Computed values

[HSE06@PBE] Ge8S2Se5Te (space group Pm), +2% uniaxial strain along [100], other dimensions held: calculated band gap = 1.24 eV
[PBE] Na3HfF8 (space group Cmcm): density = 3.416 g/cm³, mean distance to the nearest neighbour = 2.089 Å, lattice constant a = 7.534 Å, lattice constant c = 7.126 Å
[SCAN] AlIn₃NSb₃ (space group Pmm2), under biaxial strain of -0.5% in the (001) plane: calculated band gap = 0.00 eV
[GLLB-SC] ScGe₂SbTe₅ (space group P3m1), under biaxial strain of -1.5% in the (0001) plane (remark: doubtful): mean electron mass = 0.68 electron masses
[PBEsol] Sb₆STe₈, isolated sheet: electron affinity = 4.39 eV
[PBE+D3(BJ)] PtTaAs₂Cl₂ (space group Pm): mean distance from the Cl site to its first shell of neighbours = 2.618 Å
[PET-MAD-S 1.6+D3(BJ) (machine-learned potential)] HgZn3Se2Te2 (space group Pmm2), +0.5% uniaxial strain along [100]: energy relative to the unstrained cell = 0.131 meV/atom, uniaxial stress, positive in tension = 0.310 GPa
[PBE] CuTaO3 (space group R-3c): mean electron mass = 0.59 electron masses
[LDA] MgZnO2 (space group R-3m), -0.5% biaxial strain in the (0001) plane: energy relative to the unstrained cell = 0.636 meV/atom, mean in-plane stress, positive in tension = -1.968 GPa
[GW (G0W0 from PBEsol)] A-type yttrium oxide, (112̄0) in-plane biaxial strain of +3%, no out-of-plane cell relaxation: calculated smallest direct gap = 5.685 eV [experiment: unstrained Y2O3 (Ia-3): band gap 5.6 eV (approximate value)]
[GFN1-xTB (tight binding)] As₂AlB₃N₆ (space group P3m1), P = 2 GPa: density of states within about 0.4 eV of the Fermi level = 0.223 states/eV per atom
[revTPSS] Hf₂CN (space group Cm) (remark: doubtful: it includes the strain energy of another functional's geometry): energy relative to the C2/m order = -8.156 meV/atom
[PET-OMat-S (machine-learned potential)] Be3MnAu3Hg (space group R3): elastic constant C11 = 121.6 GPa, elastic constant C12 = 126.5 GPa, elastic constant C13 = 81.72 GPa, elastic constant C33 = 166.3 GPa, elastic constant C44 = 20.43 GPa
[PET-OMat-S (machine-learned potential)] PtPd3CuAl3 (space group P4mm) (remark: without LO-TO splitting): top optical phonon = 308 cm⁻¹
[PET-OMat-S (machine-learned potential)] SrTaTe₃ (strontium tantalum telluride) (space group P6₃/mmc) (remark: without LO-TO splitting): top optical phonon = 166 cm⁻¹
[PET-OMat-S (machine-learned potential)] ZnPb₄S₂Te₃ (space group Cm): volume = 32.8 Å³ per atom
[PBE] InGaAlSb₃ (indium gallium aluminum antimonide) (space group P3m1): lowest optical phonon at the zone centre (negative if imaginary) = 35.48 cm⁻¹
[r²SCAN] LaIrSi3 (space group I4mm), -1.5% biaxial strain in the (110) plane: lattice constant a = 4.283 Å, lattice constant c = 9.720 Å, density = 7.741 g/cm³, mean distance to the nearest neighbour = 2.522 Å, shortest distance from Si to its first shell of neighbours = 2.366 Å, longest distance from Si to its first shell of neighbours = 2.583 Å [experiment: unstrained LaIrSi3 (BaNiSn3-type tetragonal, I4mm): a = 4.278, c = 9.831 Å (300 K, powder neutron diffraction)]
[PBE] Sn3P4 (space group P63/m): shear modulus (Hill average) = 13.66 GPa, Young's modulus (Hill average) = 36.73 GPa, elastic constant C11 = 55.16 GPa, elastic constant C12 = 34.44 GPa, elastic constant C13 = 24.80 GPa, elastic constant C33 = 77.20 GPa
[GFN1-xTB (tight binding)] Pb₇Bi₄Se₁₃ (lead bismuth selenide) (space group C2/m), -1% [100] uniaxial strain: energy relative to the unstrained cell = 0.387 meV/atom, uniaxial stress, positive in tension = -0.464 GPa
[SevenNet-l3i5 (machine-learned potential)] Mg₄CBr₄ (space group I4/mmm), P = 6 GPa: volume = 18.7 Å³ per atom
[PBE] Si₄Ge₃C (space group P4̄3m), -0.5% [111] uniaxial strain: calculated band gap = 0.00 eV
[EAM (force field)] intermetallic Ni₇Pd (space group Fm3̄m): bulk modulus = 176 GPa
[rev-vdW-DF2] L11 CuNi, -1.6% [11̄00] uniaxial strain (remark: doubtful): density of states within about 0.2 eV of the Fermi level = 0.776 states/eV per atom